First-principles data

When the Ca2 Hg7 (0001) surface (No. 164) is calculated with DFT (r2SCAN), the r²SCAN adsorption energy E_ads of molecularly adsorbed CO2 is -0.08 eV. When the Ag2 Pd5 Sn1 (001) surface (No. 139) is calculated with DFT (r2SCAN), the γ_surf is 1.45 J m⁻². When the (10-10) surface of Sc6FeSb2 (P-62m) is calculated with DFT (r2SCAN) (remark: on (10−10), next to Sc), the E_ads(dissociated H2, adjacent fragments, r2SCAN) is -2.00 eV. When the Ge2 Ir2 Sr1 (001) surface (No. 139) is calculated with DFT-LDA, the γ_surf is 1.11 J m⁻². We ran r2SCAN+rVV10 on TiP2S6 (Fdd2) and found that its ρ is 2.25 g/cm^3, its decomposition energy (negative if stable) is -34 meV per atom and its cohesive energy (E_coh) is 4.06 eV/atom. When As1 Bi1 Mg2 O6 (No. 63) is calculated with DFT (r2SCAN), the volume per atom is 13.1 Å^3/atom. We ran hybrid DFT (HSE06) on Zr15NbO32 (I222) and found that its computed VBM–CBM gap is 2.18 eV. When the C1 Ga3 Zr5 (10-11) surface (No. 193) is calculated with DFT (r2SCAN), the γ_surf is 1.97 J m⁻². When Mg15BeW8O40 (Cm) is calculated with r2SCANh, the volume per atom is 11.7 Å^3/atom. When cubic germanium telluride is calculated with rev-vdW-DF2, the enthalpy of formation is -0.09 eV/atom. In experiments on GeTe (R3m), the formation enthalpy is -49.6 kJ/mol (at 298 K). We ran DFT (r2SCAN) on Ni1 Pt5 (No. 65) and found that its largest site-resolved magnetic moment is 1.23 μ_B, its saturation magnetization is 0.29 T, its magnitude of the spin polarization at the Fermi level is 14 % and its ferromagnetic stabilization energy relative to the lowest competing magnetic order is 6 meV per magnetic atom. We ran DFT (r2SCAN) on lithium aluminum disulfide (No. 122) and found that its computed VBM–CBM gap is 4.03 eV. We ran the study of adsorption in HSE06 (starting from r2SCAN's structures) on the Ge3 Ni1 Zr3 (20-1) surface (No. 12) and found that its E_ads(O) from HSE06 is -1.23 eV. When the D022 vanadium trialuminide (112) surface is calculated with DFT (r2SCAN), the γ_surf is 1.71 J m⁻². We ran r2SCANh on LaBi7In8O24 (P1) and found that its computed VBM–CBM gap is 4.14 eV. When ordered Mg0.5Hg0.25Zn0.25Te (No. 121) is calculated with DFT (r2SCAN), the shear modulus G is 16 GPa and the tensile modulus is 42 GPa. We ran DFT (r2SCAN) on the Al4 C5 Zr2 (01-15) surface (No. 166) and found that its E_vac − EF is 4.15 eV. When the (001) surface of Sc3SbTe3 (P21/m) is calculated with DFT (r2SCAN) (remark: on (001), O next to Sc, H to Sc and Te), the dissociation barrier of adsorbed H2O (r2SCAN) is 0.96 eV, the activation barrier Ea for dissociative adsorption of H2O(g) calculated with the r2SCAN functional is 0.04 eV, the E_ads(dissociated H2O, adjacent fragments, r2SCAN) is -0.16 eV and the r2SCAN transition-state energy for H2O dissociation is 0.041 eV. When Ga1 O6 Sb1 Sn1 (No. 102) is calculated with DFT (r2SCAN), the net magnetic moment μ is 0.00 Bohr magnetons per atom. We ran DFT (r2SCAN) on Al9 Pd3 Tb2 (No. 63) and found that its volume per atom is 17.0 Å^3/atom. When a boron interstitial defect (B_i) in diniobium carbide (No. 164) is calculated with DFT (r2SCAN), the binding energy for single-B insertion is 0.60 eV, the relaxation volume of one B interstitial is 5.7 Å³ and the Δμ_tot of the cell upon incorporation of a single B atom is 0.00 μ_B. We ran DFT (r2SCAN) on wurtz-kesterite Ag2ZnSiS4 and found that its ρ is 4.36 g/cm^3, its decomposition energy (negative if stable) is -16 meV per atom and its cohesive energy (E_coh) is 3.56 eV/atom. Experiment gives it a density of 4.366 g/cm³ (monoclinic, calculated from X-ray cell). When ordered Ca3Mg0.875Zn0.125O4 (No. 69) is calculated with r2SCAN0, the enthalpy of formation is -3.03 eV/atom. When Cd1 F1 I1 O3 (No. 19) is calculated with hybrid DFT (HSE06), the computed VBM–CBM gap is 5.43 eV. When the chalcopyrite BeGeAs2 (114) surface is calculated with DFT (r2SCAN) (remark: may be polar), the γ_surf is 1.03 J m⁻². When the (31-1) surface of Ca2Ni3O8 (C2/m) (no spin) is calculated with DFT (r2SCAN), the ionization energy is 5.91 eV. When Cs2CeO3 (Cmc21) is calculated with HSE06+D3, the volume per atom is 22.8 Å^3/atom. When an arsenic interstitial defect (As_i) in Bi2 O7 Si2 (No. 12) is calculated with the study of a defect (r2SCAN, against HSE06's band edges), the defect formation energy at mid-gap under the most favorable growth conditions is 1.97 eV and the energy to form the interstitial from its elemental reservoir at a mid-gap Fermi level is 1.97 eV. When As1 Cl1 F3 K1 (No. 61) is calculated with DFT (r2SCAN), the ρ is 2.97 g/cm^3, the decomposition energy (negative if stable) is 6 meV per atom and the cohesive energy (E_coh) is 3.56 eV/atom. When a silver substitutional on zinc (Ag_Zn) in ordered Hg0.25Zn0.75Se (No. 31) is calculated with r2SCAN+rVV10, against HSE06's band edges, the acceptor charge transition level referenced to the VBM is 0.45 eV and the min(ET − EV, EC − ET) for the deepest defect level is 0.45 eV. When Tl2Te3O7 (P-1) is calculated with DFT (r2SCAN), the ρ is 6.77 g/cm^3, the decomposition energy (negative if stable) is -1 meV per atom and the cohesive energy (E_coh) is 3.61 eV/atom. We ran r2SCANh on Ag1 Ga1 S4 Zn2 (No. 121) and found that its net magnetic moment μ is 0.00 Bohr magnetons per atom.